According to PBE+D3(BJ), As_Se (site 4 of 7) in ordered AlSe₀.₈₇₅S₀.₁₂₅ (space group P3m1, No. 156) (substitution level 1/28) has a total magnetization of the cell of 1 μ_B and a largest atomic spin magnetic moment of 0.160 μ_B.
According to PBEsol, Zn6TeS2Se3 (space group C2) has a conduction-band effective mass of 0.11 mₑ.
According to PBEsol, Se₃Te (space group Im-3m, No. 229) has an atomic volume of 23.9 Å³/atom.
At the PBE level, Sc_Hf⁰ (site 2 of 3) in Al₁₂Hf₃Sc (space group P4mm, No. 99) (32-atom simulation cell) shows an average outward displacement of the defect's nearest neighbors of 0.001 angstrom and a largest displacement of a host atom of 0.045 angstrom.
At the PBEsol level, AlN(110) surface (space group F-43m, No. 216) (thickness t = 9.3 Å) shows a surface energy σ of 2.44 J/m².
According to RPBE, the (001) surface of rutile VO2 (space group P42/mnm) (5.7 Å film) has an electronic density of states near the Fermi level (within about 0.2 eV) of 0.493 states/eV per atom, a spin polarization ratio near the Fermi energy of 99.78 % and a largest atomic spin magnetic moment of 1.139 μ_B.
According to r²SCAN, Sc substituting for Zr in ZrNbF6 (space group Fm-3m) (1 in 4) has a lattice parameter along the a axis of 8.277 angstrom, a mean dopant-site bond length (CN = 6) of 2.063 angstrom and a relative variation of the volume per atom of -1.343 %.
According to PET-MAD-S 1.6 (machine-learned potential), the neutral vanadium self-interstitial in bcc V (32-atom cell, chemical potentials of the pure elements) has a formation energy E_f of 3.99 eV.
Experiment gives O2Si (quartz, P3121) a mean surface energy of 0.78 J/m² (powder). According to PBE, α-quartz O₂Si(0001) surface (space group P3₂21, No. 154) (thickness t = 7.3 Å) (remark: doubtful: it includes the strain energy of another functional's geometry) has a surface energy σ of 2.19 J/m².
According to PBEsol, V_Si⁰ in C₂SiW (space group P3m1, No. 156) (36-atom simulation cell) has an average outward displacement of the defect's nearest neighbors of 0.202 angstrom and a largest displacement of a host atom of 0.225 angstrom.
According to r²SCAN, Al₂GaIn₃N₆ (space group C2/m, No. 12) has a formation energy of -0.35 eV atom⁻¹.
At the MACE-MPA-0 (machine-learned potential) level, CoCs₂F₆Li (space group R-3m, No. 166) shows a maximum phonon frequency at Γ (simulation cell) of 518.1 cm⁻¹.
As measured, bulk BaTa2O6 (orthorhombic) has a band gap of 4.1 eV. At the PBEsol level, the (100) surface of BaTa2O6 (space group Pbam) (9.1 Å film) shows a computed VBM–CBM gap of 2.74 eV.
In the lab, bulk Ga2O3 (β, C2/m) shows a smallest direct gap of 4.9 eV (ARPES). At the PBEsol level, β-Ga₂O₃(100) surface (thickness t = 17.9 Å) shows a computed smallest valence-to-conduction band gap at the same k-point of 2.218 eV.
At the PBEsol level, Na8TiSn3O12 (space group C2) shows an average distance between Ti and its 6 nearest neighbours of 2.007 angstrom and an average distance between Sn and its 6 nearest neighbours of 2.103 angstrom.
As measured, Mo0.5W0.5Se2 (monolayer, P63/mmc) has an optical gap of 1.65 eV (monolayer, 12 K, photoluminescence). At the HSE06 level, WMoSe4 (space group P-6m2) (under -1.2% of biaxial strain in the (0001) plane) shows a computed largest energy gap near the Fermi level of 1.336 eV and a computed energy gap between occupied and unoccupied states of 1.336 eV.
According to r²SCAN, GaAl5N3As3 (space group P3m1) has an electronic density of states near the Fermi level (within about 0.4 eV) of 0.059 states/eV per atom.
At the SCAN level, ordered Ga₀.₆Al₀.₄As(100) surface (space group Imm2, No. 44) (thickness t = 8.1 Å) shows a CBM depth below vacuum of 4.00 eV.
According to optB88-vdW, Ga_In⁰ in B₃GaIn₂N₃P₃ (space group P31m, No. 157) (36-atom cell, chemical potentials of the pure elements) (remark: doubtful: it includes the strain energy of another functional's geometry) has a formation energy E_f of -0.94 eV.
At the GFN1-xTB (tight binding) level, V_Ge⁰ (site 3 of 5) in ordered Sn₀.₁Si₀.₄Ge₀.₅ (space group Cm, No. 8) (30-atom simulation cell) shows an electronic density of states near the Fermi level (within about 0.4 eV) of 0.312 states/eV per atom.
At the PBE level, ordered W₀.₅Mo₀.₅Si₂ (space group C2/m, No. 12) shows a bulk modulus B0 of 212 GPa.
In the lab, the (001) surface of Ag (Fm-3m) shows a work function of 4.64 eV (fcc, single crystal, (001) face). According to PBE, the (001) surface of Ag (space group Fm-3m) (12.4 Å film) has a WF of 4.24 eV.
According to HSE06@PBE, ZrHf3O8 (space group Cmmm) has a computed smallest valence-to-conduction band gap at the same k-point of 5.698 eV.
According to r2SCAN+D3(BJ)-ATM+SOC, NbS₄Sb (space group P2/m, No. 10) (remark: doubtful: it includes the strain energy of another functional's geometry) has a formation energy of -0.77 eV atom⁻¹.